DFT results

Within r2SCAN, RhIrFe6Ti8 in I4/mmm, no. 139 (remark: doubtful) is found to have a theoretical density of 7.737 g/cm3, a mean nearest-neighbour distance of 2.572 Å, a length of lattice vector a of 4.239 Å, a lattice constant c of 24.20 Å, an average distance from Rh to its 14 nearest neighbors of 2.822 Å and an average distance from Ir to its 14 nearest neighbors of 2.822 Å.

As measured, undoped Mg3N2 (Ia-3) has a band gap of 2.8 eV. Within RS-DDH, a neutral missing nitrogen atom (site 2 of 3) in anti-B-sesquioxide-type Mg3N2 in C2/m, no. 12 (calculated in a cell of 45 atoms) (remark: doubtful: the run may have ended in a false, metastable or unconverged electronic or spin state) is found to have a calculated largest energy gap near the Fermi level of 1.720 eV, a calculated highest occupied to lowest unoccupied eigenvalue gap of 0.000 eV, a total magnetization of the cell of 0.250 μB and a maximum local spin moment of 0.017 μB.